formula & symmetry & case & method & remark & result & observed \\
\hline
hexagonal LiSbZn & - & (10-10) slab, film 15.5 angstroms in thickness & DFT-PBE & - & mean nearest-neighbour distance 2.675 Å; slab thickness d between the centres of the outermost atoms 14.48 Å; shortest interatomic distance 2.527 Å & - \\
monoclinic HfO$_2$ & P2$_1$/c & (010) slab, film 10.4 angstroms in thickness & HSE06@PBE & - & calculated direct gap E$_g$,dir 3.310 eV & bulk HfO2 (monoclinic, P21/c): smallest direct gap 5.61 eV (powder, 300 K, diffuse reflectance) \\
tetragonal AlSb & I-4m2 & (100) slab, film 10.9 angstroms in thickness & DFT (LDA) & doubtful: it includes the strain energy of another functional's geometry & surface formation energy 0.6 J/m^2 & - \\
Ge3Si & P-4m2 & (100) surface, 5.9 Å film, hydrogen-capped & PET-OMat-S (machine-learned potential) & - & excess energy per unit surface area vs. the bulk and free H$_2$ molecules 0.199 J/m^2 & - \\
hexagonal AlCu & P-6m2 & (11-20) slab, film 4.1 angstroms in thickness & DFT-PBEsol & - & mean nearest-neighbour distance 2.444 Å; slab thickness d between the centres of the outermost atoms 2.869 Å; shortest interatomic distance 2.385 Å & - \\
InGa2Al2As5 & R3m & (11-20) surface, 4.1 Å film & DFT-PBEsol & - & E$_{vac}$ − E$_{VBM}$ 5.4 eV & - \\
L10 PtZn & - & - & PET-OMAD-S (machine-learned potential) & - & volume per atom 14 A^3/atom & volume 14.40 Å³/atom (diffraction) \\
monoclinic As$_3$Ca$_2$Mg$_4$N & Cm & - & PET-MAD-S 1.6 (machine-learned potential) & - & bulk modulus B 50 GPa & - \\
GaIn$_5$S$_6$ & - & two-dimensional structure & DFT-PBEsol & doubtful & E$_{vac}$ − E$_{VBM}$ 6.4 eV & - \\
orthorhombic Cl$_8$K$_5$MnNa & Immm & - & DFT-PBEsol & - & density 2.076 g cm⁻³; mean nearest-neighbour distance 2.787 Å; a-axis length 8.420 Å; b lattice parameter 8.743 Å; length of lattice vector c 12.11 Å; Na–neighbour distance averaged over the 6 closest atoms 2.946 Å & - \\
rhombohedral InSe & - & V$_\text{In}$ (q = 0) (site 2 of 2), periodic cell with 28 atoms & DFT (LDA) & - & calculated maximum bandgap in the neighbourhood of the Fermi energy 0.633 eV; calculated E$_{gap}$ (HOMO-LUMO) 0.000 eV & undoped InSe (γ, R3m): band gap 1.25 eV (single crystal, 298 K, PL peak energy, exfoliated multilayer flake about 20 nm thick, photoluminescence) \\
trigonal F$_6$FeLi$_3$ & P-31m & O$_\text{F}$, x_O = 5.56% & DFT (LDA) & - & a-axis length 4.746 Å; length of lattice vector c 4.704 Å; average nearest-neighbor distance at the 4-coordinate dopant site 1.995 Å; relative variation of the volume per atom -1.134 % & - \\